Simulation summary

Compound; Space group; Case; Method; Remark; Result; lab value
ordered MgSe0.75S0.25; Pm-3m, no. 221; -; MACE-MPA-0+D3(BJ) (machine-learned potential); -; energy of mixing from MgSe and MgS in the Fm-3m structure 19.25 meV/atom; -
chalcopyrite AgAlS2; -; Hg replacing Ag (Hg_Ag), site fraction 1/8; DFT-PBEsol; -; substitution energy 1.26 eV; -
ZrTiZnGa; I-4m2; (100) surface, 8.3 Å film; vdW-DF2; -; work function 4.18 eV; -
Mo3S4; R-3; Sb substituting for Mo, 1 in 12; r2SCAN-L; doubtful: it includes the strain energy of another functional's geometry; substitution energy 3.52 eV; -
FePd2Zn; -; film with its surfaces parallel to the (110) planes, approx. thickness 8 Å, In instead of the outermost Zn; DFT-HSE06; -; largest spin moment on one atom 3.483 μB; -
Cr2TaNbF12; I4/mmm; -; vdW-DF2; -; largest spin moment on one atom 3.094 μB; -
HfZr2S6; -; Bi replacing Hf (Bi_Hf) in a sheet, site fraction 1/4; DFT (LDA); -; "calculated widest gap near the Fermi level 1.186 eV; calculated gap between filled and empty levels 0.000 eV"; -
FeCo4Ir7; P2/m, no. 10; -; PET-OMat-S (machine-learned potential); -; volume 13.1 Å³ per atom; -
TaNiAgAl; F-43m; Co substituting for Ni, 1 in 8; MACE-MPA-0 (machine-learned potential); -; substitution energy 0.13 eV; -
YScFe2CGe2; Cm, no. 8; -; DFT-r2SCAN; -; elastic Debye temperature 457.8 K; -
anti-ThCr2Si2-type La2BiO2; -; -; HSEsol; -; density of states within about 0.4 eV of the Fermi level 0.142 states/eV per atom; -
CaMg3Bi3; R-3; neutral Ca-on-Mg antisite, 28-atom cell; DFT-HSE06; -; density of states within about 0.4 eV of the Fermi level 0.446 states/eV per atom; -
EuHg; Pm-3m; -; DFT-PBEsol; -; lattice constant a 3.797 Å; a = 3.88 Å (CsCl type, 298 K)
SrLaRh2N2; P-4m2, no. 115; neutral interstitial N (N_i), 24-atom host supercell; DFT-HSE06; -; density of states within about 0.4 eV of the Fermi level 0.343 states/eV per atom; -
HfTi7Ta4Fe4; C2/m; -; MACE-MPA-0 (machine-learned potential); -; "shear modulus (Hill average) 48.35 GPa; Young's modulus (Hill average) 131.7 GPa; highest zone-centre vibration of the computed cell 245.6 cm⁻¹; energy of mixing from Ti2TaFe and Hf2TaFe in the I4/mmm structure 12.18 meV/atom; Poisson's ratio (Hill average) 0.362; longitudinal speed of sound in a polycrystal 4.834 km/s"; -
Sc3ZrGa12; P4/mmm; Cd substituting for Sc (site 2 of 2), 1 in 6; BEEF-vdW; doubtful: it includes the strain energy of another functional's geometry; substitution energy 2.81 eV; -
(010)-oriented SrCa3Zn surface; Cm, no. 8; 8.2 Å thick film; DFT-HSE06; doubtful: it includes the strain energy of another functional's geometry; surface energy 0.52 J/m²; -
Sr2SnF8; C2/m, no. 12; Nb replacing Sn (Nb_Sn), site fraction 1/4; DFT-HSE06; -; "calculated widest gap near the Fermi level 4.162 eV; calculated gap between filled and empty levels 2.694 eV; net spin moment of the cell 1 μB"; -
TiS2I2; P-1, no. 2; 2D form, 1 monolayer; HSE06+D3; -; electron affinity 4.63 eV; -
(11-20)-oriented Hf4SnC2Se surface; P-6m2, no. 187; 6.7 Å thick film; DFT-r2SCAN; -; work function 3.61 eV; -
(110)-oriented Sc2Hf2N3 surface; C2/m, no. 12; 9.1 Å thick film; DFT-PBEsol; -; density of states within about 0.2 eV of the Fermi level 0.598 states/eV per atom; -
BiTe2; C2/m, no. 12; P replacing Te (P_Te) (site 3 of 4), site fraction 1/24; r2SCAN+D3(BJ); -; "lattice constant a 18.20 Å; lattice constant b 4.390 Å; lattice constant c 13.09 Å; mean distance from the doped site to its nearest neighbour 2.493 Å; change in volume per atom -1.995 %"; -
TiAu9; C2/m, no. 12; Pd replacing Au (Pd_Au) (site 2 of 5), site fraction 1/27; DFT-PBEsol; -; density of states within about 0.4 eV of the Fermi level 0.475 states/eV per atom; -
tetragonal InTe; -; Sn replacing In (Sn_In) (4-fold site), site fraction 1/16; DFT (LDA); doubtful: it includes the strain energy of another functional's geometry; substitution energy 0.82 eV; -
Tl2PbZrS4; C2/c, no. 15; neutral H interstitial defect (H_i), relative to the pure elements, supercell of 32 atoms; PET-OMat-S (machine-learned potential); -; formation energy 0.89 eV; -
(10-10)-oriented MgIn2P2 surface; P63/mmc, no. 194; 6.8 Å thick film; DFT (LDA); doubtful: it includes the strain energy of another functional's geometry; surface energy 1.24 J/m²; -
Sb2STe2; -; neutral S vacancy (V_S) (6-fold site) in a sheet, 40-atom host supercell; DFT-r2SCAN; doubtful: the cells may differ in a second way, such as a distortion that only some of them made, so their differences needn't come from the stated change; electron affinity 4.45 eV; -
wolframite-type InTaO4; -; Zn replacing In (Zn_In), site fraction 1/4; r2SCAN+rVV10; -; "net spin moment of the cell 1 μB; largest spin moment on one atom 0.133 μB"; -
Ti10AuSb5; C2; neutral Sb vacancy (next to 2 Au and 8 Ti), 32-atom cell, from the pure elements; r2SCAN+SOC; doubtful: it includes the strain energy of another functional's geometry; formation energy 3.08 eV; -
(100)-oriented Ir2NiO6 surface; P42/mnm, no. 136; 6.6 Å thick film; DFT-PBEsol; -; calculated band gap 0.00 eV; -
WAlO4; C2/m, no. 12; -; DFT-HSE06; -; "lattice constant a 9.097 Å; lattice constant b 5.707 Å; lattice constant c 4.552 Å; density 7.730 g/cm³; mean distance to the nearest neighbour 1.897 Å; β of the conventional cell 92.38 °"; a = 9.069, b = 5.705, c = 4.541 Å (X-ray diffraction, on the paper's own axes), density 7.69 g/cm³ (single crystal)
MgCd2ZnTe4; Cm; -; DFT-r2SCAN; doubtful: it includes the strain energy of another functional's geometry; energy of mixing from Cd3ZnTe4 and Mg3ZnTe4 in the Cm structure 0.269 meV/atom; -